How well do first-principles methods describe DyAu3Al7 (R-3c)?

Volume. Calculations give 17.8 Å³/atom with r2SCAN. In the lab it is 17.73 Å³/atom (diffraction).